Simulation summary

## CsPrCdSe$_3$ (cesium praseodymium cadmium selenide) (space group Cmcm), -1% (001) biaxial strain
DFT-PBEsol results
net magnetization: 0.33 Bohr magnetons per atom

## Rh-Cu compound RhCu$_7$ (space group P$\bar{6}$m2), at 5 GPa
GFN1-xTB (tight binding) results
mean atomic volume: 14.3 A^3/atom

## Ru-Ag-Co compound Ru$_3$Ag$_2$Co$_7$ (space group P3m1)
DFT-r2SCAN results
calculated energy band gap: 0.00 eV

## CoAl$_2$SeO$_8$ (space group Cmmm), constrained to the CoAl$_2$TeO$_8$ lattice
DFT-HSE06 results
calculated energy band gap: 1.77 eV

## Au-Ag-Pd-Sn compound AuAgPdSn (space group Ama2)
DFT-r2SCAN results
remark: doubtful: two programs disagree under PBEsol
n at 193 nm: 1.347

## CdHgZn$_3$Se$_5$ (cadmium mercury zinc selenide) (space group Imm2)
DFT-r2SCAN results
lattice parameter a: 4.123 angstrom
cell length b: 4.123 angstrom
c: 29.63 angstrom
ρ$_{calc}$: 5.961 g/cm3
mean nearest-neighbour (NN) spacing: 2.504 angstrom
shortest Cd–neighbor distance in the first coordination shell: 2.638 angstrom

## Y$_6$Al$_3$O$_2$ (yttrium aluminum oxide) (space group I4/mmm)
SevenNet-l3i5 (machine-learned potential) results
bulk modulus B: 74 GPa

## Au3Ga3S3Te2Se (space group Cm)
DFT-r2SCAN results
DOS within ~0.4 eV of E$_F$: 0.216 states/eV per atom

## LaAuGa6 (space group P4/mmm)
PET-OMAD-S (machine-learned potential) results
Hill-averaged shear modulus G$_H$: 15.62 GPa
Hill-averaged Young's modulus: 43.73 GPa
C11: 80.92 GPa
C12: 75.37 GPa
C13: 59.22 GPa
C33: 108.2 GPa

## FeGa6Ge2 (space group P-62m), on the lattice of FeAl6Ge2
DFT-PBEsol results
DOS within ~0.2 eV of E$_F$: 0.324 states/eV per atom
Hill-averaged shear modulus G$_H$: 36.59 GPa
Hill-averaged Young's modulus: 97.86 GPa
C11: 157.8 GPa
C12: 99.57 GPa
C13: 63.23 GPa

## LuScCu$_2$Si$_2$ (lutetium scandium copper silicide) (space group P$\bar{6}$m2)
PET-OMat-S (machine-learned potential) results
mean atomic volume: 16.7 A^3/atom

## bcc Sn (space group Im-3m), at 4.5 GPa
DFT-HSE06 results
calculated energy band gap: 0.00 eV
experimental value: Sn (α (gray tin)) at ambient pressure: band gap 0.0 eV

## H$_6$InGaN$_2$F$_6$ (space group Cm), -2% (001) biaxial strain
PET-OMat-S+D3(BJ) (machine-learned potential) results
elastic strain energy: 1.805 meV per atom
half-trace of the in-plane stress tensor (compression negative): -1.409 GPa

## WCo2Zn (space group P4/mmm), -2.4% biaxial strain in the (001) plane
DFT-r2SCAN results
calculated energy band gap: 0.00 eV

## TaNb4CrC3 (space group Cm)
DFT-r2SCAN results
mean distance d$_{avg}$ of the 3 nearest atoms from the Cr site: 2.013 angstrom

## V-Mn-Fe-Ga compound VMnFeGa (space group F$\bar{4}$3m), +3.6% axial strain in the [111] direction
rVV10 results
net magnetization: 0.24 Bohr magnetons per atom
experimental value: unstrained VMnFeGa (alloy, disordered L2_1-type Heusler, Fe/Mn mixed 50:50, Fm-3m): saturation moment per atom 0.23 μB (5 K, isothermal magnetization)